DFT results

According to r2SCAN meta-GGA, MnCo2Ge in Fm-3m has a density of states within about 0.2 eV of the Fermi energy of 0.317 states/eV per atom, a Fermi-surface average of v_F of 5.422 10⁵ m/s, a spin polarisation of the electronic states near the Fermi level of 80.11 % and a largest single-site spin moment (m_max) of 3.173 μ_B. In experiments on it, the ordered moment is 3.25 μB (for Mn, XMCD).
According to WC, L12 Fe3Ni in Pm-3m (+1% uniaxial strain along [001]) has a density of states within about 0.2 eV of the Fermi energy of 1.425 states/eV per atom, a Fermi-surface average of v_F of 2.563 10⁵ m/s, a spin polarisation of the electronic states near the Fermi level of 20.98 % and a largest single-site spin moment (m_max) of 1.790 μ_B.
According to DFT (PBE), MnBaSb₂ in No. 139 ((001)-plane biaxial strain: +2.4%, cell clamped out of plane) (remark: not the ground state) has a density of states within about 0.2 eV of the Fermi energy of 0.729 states/eV per atom, a spin polarisation of the electronic states near the Fermi level of -22.50 %, a largest single-site spin moment (m_max) of 3.969 μ_B, a strain energy per atom of 9.340 meV atom⁻¹ and an average in-plane normal stress (+ tensile, − compressive) of 1.887 GPa. Measurements on MnBaSb2 (I4/mmm) find an ordered moment of 3.95 μB (for Mn, at 4 K, by neutron diffraction, on a single crystal).
At the MS2 level, Ge₄Sn in No. 119 shows a density of states within about 0.2 eV of the Fermi energy of 0.025 states/eV per atom.
According to rVV10, SnWS₄ in No. 156 (at the lattice parameters of WSnSe₄) has a density of states within about 0.2 eV of the Fermi energy of 0.362 states/eV per atom.
At the PBE+SOC level, InSbPAs in No. 25 (at the lattice parameters of InGaPAs) shows a density of states within about 0.2 eV of the Fermi energy of 0.483 states/eV per atom.
At the DFT-LDA level, WSbI in No. 187 shows a density of states within about 0.2 eV of the Fermi energy of 0.939 states/eV per atom.
At the LDA (VWN) level, InSbO₂S₂ in No. 65 (remark: doubtful) shows a density of states within about 0.2 eV of the Fermi energy of 0.068 states/eV per atom.
According to DFT (PBE), MgGd2Ge2 in P4/mbm has a density of states within about 0.2 eV of the Fermi energy of 0.338 states/eV per atom, a spin polarisation of the electronic states near the Fermi level of -4.31 % and a largest single-site spin moment (m_max) of 6.813 μ_B.
According to optB88-vdW, Zr₂HfN₃ in No. 164 has a density of states within about 0.2 eV of the Fermi energy of 0.301 states/eV per atom.
According to DFT-LDA, NiPdGeSi in No. 26 (uniaxial ε_[100] = +2.4%, ε_⊥ = 0) has a density of states within about 0.2 eV of the Fermi energy of 0.248 states/eV per atom, a strain energy per atom of 5.197 meV atom⁻¹ and an applied uniaxial stress (σ > 0 for tension) of 5.027 GPa.
According to DFT-LDA, HfFe₂BaO₆ in No. 123 (at the lattice parameters of BaAl₂HfO₆) has a density of states within about 0.2 eV of the Fermi energy of 0.506 states/eV per atom, a spin polarisation of the electronic states near the Fermi level of -52.01 % and a largest single-site spin moment (m_max) of 1.800 μ_B.
At the DFT (PBE) level, titanium(III) nitride (TiN) shows a density of states within about 0.2 eV of the Fermi energy of 0.425 states/eV per atom, a Voigt–Reuss–Hill shear modulus of 183.5 GPa, a Young's modulus (Voigt–Reuss–Hill average) of 450.5 GPa, a C11 of 568.6 GPa, a C12 of 129.6 GPa and a C44 of 162.7 GPa. In experiments on it, the shear modulus is 210 GPa (polycrystal, 298 K), the Young's modulus is 450 GPa (298 K), the C11 is 625 GPa (cubic), the C12 is 165 GPa (cubic) and the C44 is 170 GPa (cubic).
According to AM05, AuYO₃ in No. 155 has a density of states within about 0.2 eV of the Fermi energy of 0.839 states/eV per atom.
At the DFT-LDA level, hexagonal dicobalt germanide shows a density of states within about 0.2 eV of the Fermi energy of 1.098 states/eV per atom.
According to PBE+D3, Tl₂Ba in No. 191 has a density of states within about 0.2 eV of the Fermi energy of 0.813 states/eV per atom and a Fermi-surface average of v_F of 5.605 10⁵ m/s.